PET-MAD-S 1.6 (machine-learned potential) run on WC-type MoN in P6̄m2 finished: volume = 10.1 Å³/atom; vs expt.: MoN (P63mc): volume 10.01 Å³/atom (diffraction)
GGA-PBEsol run on Sn₅Ge₂Si₅ in Pmm2 finished: volume = 26.1 Å³/atom
GGA-PBEsol run on strontium tin zirconium oxide Sr₂SnZrO₆ in P4/mmm, at p = 9 GPa finished: volume = 13.0 Å³/atom
PET-OMat-S (machine-learned potential) run on indium gallium zinc oxide InGaZnO₄ in R3m, ε_[112̄0] = -1.5%, uniaxial finished: volume = 12.1 Å³/atom